Q: What does LAK give for TiIr3O8 [C2/m] (at 10 GPa)?
A: The density of states within about 0.4 eV of the Fermi level is 0.387 states/eV per atom.

Task: estimate the PBEsol result for Zn<sub>3</sub>Ga<sub>2</sub>O<sub>6</sub> [R3m, #160].
Answer: mean electron effective mass 0.18 m_e

Task: estimate the r2SCAN result for cubic CsO<sub>4</sub>Cl.
Answer: calculated smallest direct gap 6.330 eV

Task: estimate the PBEsol result for L12 ScPt<sub>3</sub>.
Answer: density of states within about 0.2 eV of the Fermi level 0.660 states/eV per atom, mean Fermi velocity 3.980 10⁵ m/s, shear modulus (Hill average) 108.9 GPa, Young's modulus (Hill average) 282.1 GPa, elastic constant C11 335.5 GPa and elastic constant C12 175.9 GPa

Q: What does r2SCAN give for TiNbO<sub>4</sub> [I-4m2, #119] (-1.6% uniaxial deformation along [110])?
A: The volume is 12.4 Å³/atom.

Q: What does WC give for Ag<sub>5</sub>Pb<sub>2</sub>O<sub>6</sub> [P-31m, #162] (under biaxial strain of -1.5% in the (11-20) plane, other dimensions fixed)?
A: The density of states within about 0.4 eV of the Fermi level is 0.114 states/eV per atom.

Task: estimate the PBE result for fluorite-type nickel disilicide (remark: without LO-TO splitting).
Answer: highest zone-center phonon frequency 312 cm-1

Q: What does PBE give for Li<sub>3</sub>SbNi<sub>2</sub>O<sub>6</sub> [C2/c, #15] (+0.75% biaxial strain parallel to (100))?
A: The volume is 10.0 Å³/atom.
Experimentally, unstrained Li3SbNi2O6 (C2/m) has a volume of 9.40 Å³/atom (298 K, diffraction).

Q: What does PBE give for AlGa<sub>3</sub>P<sub>2</sub>Sb<sub>2</sub> [Cm, #8] (remark: doubtful: it includes the strain energy of another functional's geometry)?
A: The formation energy is -0.01 eV/atom.

Q: What does PBE+D3(BJ) give for Ga<sub>2</sub>NAs [R3m, #160]?
A: The calculated band gap is 0.00 eV.

Q: What does PBEsol give for Mg<sub>2</sub>GeSiN<sub>4</sub> [P2<sub>1</sub>, #4] (-0.5% biaxial strain parallel to (010))?
A: The volume is 11.1 Å³/atom.

Task: estimate the HSE06 result for TaVNb<sub>2</sub>O<sub>10</sub> [Cm, #8] (remark: doubtful: the cells may differ in a second way, such as a distortion that only some of them made, so their differences needn't come from the stated change).
Answer: calculated band gap 2.49 eV

Q: What does MACE-MPA-0 (machine-learned potential) give for CuAu-ordered GaAs<sub>0.5</sub>Sb<sub>0.5</sub>?
A: The volume is 26.7 Å³/atom.

Q: What does PBEsol give for Si<sub>3</sub>CGe<sub>2</sub> [Cm, #8]?
A: The density of states within about 0.4 eV of the Fermi level is 0.153 states/eV per atom.

Task: estimate the r2SCAN result for Ni<sub>3</sub>Fe [R-3m, #166].
Answer: calculated band gap 0.00 eV

Q: What does PBEsol give for Ta<sub>2</sub>TiC<sub>3</sub> [P-3m1, #164] (remark: doubtful: the average over energy may be far from the value at the Fermi level itself, and can even change the other way)?
A: The density of states within about 0.2 eV of the Fermi level is 0.323 states/eV per atom.

Task: estimate the MACE-MPA-0 (machine-learned potential) result for ScRh<sub>6</sub>AsP<sub>3</sub> [P-6, #174] (remark: without LO-TO splitting).
Answer: highest zone-center phonon frequency 396 cm-1

Q: What does r2SCAN give for BiSbSe<sub>3</sub> [C2, #5]?
A: The mean electron effective mass is 0.32 m_e.

Q: What does rVV10 give for α-germanium(II) sulfide?
A: The shear modulus (Hill average) is 19.11 GPa, the Young's modulus (Hill average) is 47.48 GPa and the Poisson's ratio (Hill average) is 0.242.

Q: What does PBE give for Y<sub>2</sub>GeMoS<sub>8</sub> [I-4m2, #119] (remark: doubtful: it includes the strain energy of another functional's geometry)?
A: The formation energy is -1.01 eV/atom.

Task: estimate the HSEsol result for BaPb2P2 [P-3m1].
Answer: calculated band gap 0.47 eV

Q: What does PBE+D4 give for KLi<sub>6</sub>BiO<sub>6</sub> [R-3m, #166]?
A: The hole mass (harmonic mean over directions) is 1.769 m_e.

Q: What does PBEsol give for ordered AlP<sub>0.75</sub>As<sub>0.25</sub> [Amm2, #38] (+1.2% uniaxial deformation along [010])?
A: The lowest optical phonon at the zone centre (negative if imaginary) is 83.18 cm⁻¹.

Q: What does HSE06@PBE give for KZnLaH<sub>6</sub> [P3m1, #156]?
A: The calculated smallest direct gap is 3.113 eV.

Task: estimate the r2SCAN result for a two-dimensional (2D) nanosheet of tin ditelluride.
Answer: lowest optical phonon at the zone centre (negative if imaginary) 68.83 cm⁻¹

Task: estimate the r2SCAN result for InGaTe<sub>3</sub> [C2/m, #12].
Answer: formation energy -0.25 eV/atom

Task: estimate the PBE result for aluminium oxide [R3m, #160].
Answer: volume 9.4 Å³/atom
Experiment gives Al2O3 (R-3c) a volume of 8.48 Å³/atom (diffraction).

Q: What does PBEsol give for NiAg [R-3m] (+0.5% uniaxial strain along [0001]) (remark: doubtful)?
A: The density of states within about 0.2 eV of the Fermi level is 1.020 states/eV per atom.

Task: estimate the r2SCAN result for ordered TaSi<sub>0.5</sub>Ge<sub>0.5</sub> [Pmm2, #25] (+1.5% uniaxial deformation along [010]).
Answer: lowest optical phonon at the zone centre (negative if imaginary) 127.1 cm⁻¹

Q: What does PBE give for ordered Si<sub>0.5</sub>Ge<sub>0.5</sub> [P-6m2, #187] (-0.5% biaxial strain parallel to (10-10))?
A: The lowest optical phonon at the zone centre (negative if imaginary) is 68.64 cm⁻¹.

Task: estimate the PBEsol result for MgCdHgSe<sub>3</sub> [P3m1, #156] (-1.6% biaxial strain parallel to (11-20)) (remark: doubtful: the gap is so narrow that the bands may be inverted).
Answer: hole mass (harmonic mean over directions) 0.091 m_e

Q: What does r2SCAN give for Sr<sub>2</sub>HfSnO<sub>6</sub> [P4/m, #83]?
A: The hole mass (harmonic mean over directions) is 1.166 m_e.